ditellurium bromide (Cm) by r2SCAN+rVV10 → atomic volume 33.9 Å³ per atom; vs expt.: Te2Br (Pnma): volume 31.98 Å³/atom (diffraction)
Ba3CaLa2Cu6O13 (Cm) by r2SCAN → atomic volume 14.3 Å³ per atom
KLaSiTe4 (P21) by r2SCAN+rVV10 → atomic volume 35.7 Å³ per atom
K2Al2H2O3 (C2/m) by r2SCAN → atomic volume 15.3 Å³ per atom
CuCr5S8 (F-43m) by r2SCAN → atomic volume 17.6 Å³ per atom
NaIn(AsO4)F (C2/c) by r2SCAN → atomic volume 13.4 Å³ per atom
Sr3Pd7Sb2 (P2/m) by r2SCAN → atomic volume 22.6 Å³ per atom
EuTiO3Br (C2/m) by r2SCAN → atomic volume 16.3 Å³ per atom